SCAN+rVV10 run on BaO6Sb4 (P4/mmm) finished: energy of formation = -1.43 eV per atom
BEEF-vdW run on BaCl3Rb (P4/mbm) (remark: doubtful: it includes the strain energy of another functional's geometry) finished: energy of formation = -2.46 eV per atom
hybrid DFT (HSE06) run on Ca4NiSe5 (R-3m) finished: calculated band gap = 2.22 eV
DFT (r2SCAN) run on MoSi8W3 (Cmmm) finished: volume = 13.4 Å³ per atom
hybrid DFT (HSE06) run on RuTa7 (I4/mmm) finished: density of states within about 0.2 eV of the Fermi level = 0.677 states/eV per atom
hybrid DFT (HSE06) run on NpSn3 (Pm-3m), under biaxial strain of +1.5% in the (001) plane finished: net moment = 0.00 μB per atom
hybrid DFT (HSE06) run on BeZn3TeS3 (Amm2) finished: calculated smallest direct gap = 2.476 eV, median energy of the optical transitions = 7.098 eV
DFT-PBEsol run on InNiSr (Pnma), at the lattice parameters of SrPtIn finished: density of states within about 0.4 eV of the Fermi level = 0.684 states/eV per atom
LDA+U run on K2NiF4-type FeO4Sr2, +−+− spin arrangement finished: largest spin moment on one atom = 3.487 μB [experimental value: FeO4Sr2 (I4/mmm): ordered moment 2.65 μB (for Fe, 1.8 K, neutron powder diffraction)]
DFT (LDA) run on C7H5P (Pc) finished: calculated smallest direct gap = 3.277 eV
hybrid DFT (HSE06) run on Co2MnNi9 (P4/mmm), at p = 4 GPa finished: net moment = 1.24 μB per atom
DFT-PBEsol run on MnS6Y2Zr (R3) finished: hole mass (harmonic mean over directions) = 0.874 m_e, largest spin moment on one atom = 4.156 μB